SnCdSe2 (P6_3mc)
functional: sX-LDA
computed energy band gap: 0.6 eV

AgGaGeSe4 (I-4), uniaxially strained by -1.2% along [100]
functional: evGW0@r2SCAN
computed energy band gap: 2.4 eV
measured: unstrained Ag0.5Ga0.5Ge0.5Se2 (alloy, I-42d): band gap = 1.85 eV (optical absorption)

Pb3Sn2CdTe6 (C2/m)
functional: r²SCAN
computed energy band gap: 0.2 eV

CaNi4AsP2 (P4/mmm)
functional: r²SCAN
computed energy band gap: 0.0 eV

Lu2TeS (R3m)
functional: WC
computed energy band gap: 0.0 eV

ZrAl2Ga (I4/mmm), constrained to the ZrAl2Si lattice
functional: HSE
computed energy band gap: 0.0 eV

Zn2SnSiAs4 (I-42m), -0.8% biaxial strain in the (001) plane
functional: HSE
computed energy band gap: 0.8 eV

ZnAl2ZrN4 (Pm)
functional: r2SCANh
computed energy band gap: 3.6 eV

ScInN2 (Pmmn)
functional: vdW-DF3-opt2
computed energy band gap: 1.7 eV

Ga7P3As3Sb (R3m), +2.4% uniaxial strain along [0001]
functional: r2SCANh
computed energy band gap: 0.5 eV

CaO2 (C2/c)
functional: TASK
computed energy band gap: 4.1 eV

NaTbO2 (I4_1/amd), +1% (001) biaxial strain
functional: HISS
computed energy band gap: 6.0 eV

La2Ru3Pt (R-3m)
functional: BEEF-vdW
computed energy band gap: 0.0 eV

NbSiC (P4/nmm)
functional: HSE
computed energy band gap: 0.0 eV

Zr3C2 (R3m)
functional: HSE
computed energy band gap: 0.0 eV

Cd5HgSe4Te2 (P3m1), uniaxially strained by +4.5% along [11-20]
functional: M06-2X
computed energy band gap: 2.9 eV